crystal	space group	system	functional	remark	result	observed
trigonal Cu-Ag compound Cu2Ag	P-3m1	-	DFT-HSE06	doubtful	near-Fermi-level density of states (DOS, window half-width ≈ 0.2 eV) 0.268 states/eV per atom	-
monoclinic ordered GeS0.5Se0.25Te0.25	Cm	under an applied pressure of 2 GPa	MACE-MPA-0 (machine-learned potential)	-	lowest Γ-point phonon frequency excluding acoustic modes (imaginary reported as negative) 62.27 cm-1	-
rhombohedral CuSnAsSe	R3m	-	DFT-PBEsol	-	E_form -0.2 eV per atom	-
TaNi	P4/nmm	+1.5% biaxial strain in the (001) plane, other dimensions held	DFT-HSE06	-	calculated energy gap 0.0 eV	-
tetragonal SiSe2 (silicon diselenide)	I-42d	-	PET-MAD-S 1.6 (machine-learned potential)	-	V/N 26 Å³ per atom	SiSe2 (Ibam): volume = 28.28 Å³/atom (diffraction)
tetragonal tantalum ruthenium silicide (TaRu5Si4)	P4/mmm	-	DFT-PBEsol	-	V/N 13 Å³ per atom	-
tetragonal BaMgNF	P4/nmm	-	N12-SX	-	calculated direct gap E_g,dir 3.603 eV	-
tetragonal Y-Sc-Al compound YSc5Al4	P4/mmm	-	PBEsol+SOC	doubtful: the average over energy may be far from the value at the Fermi level itself, and can even change the other way	near-Fermi-level density of states (DOS, window half-width ≈ 0.2 eV) 0.740 states/eV per atom	-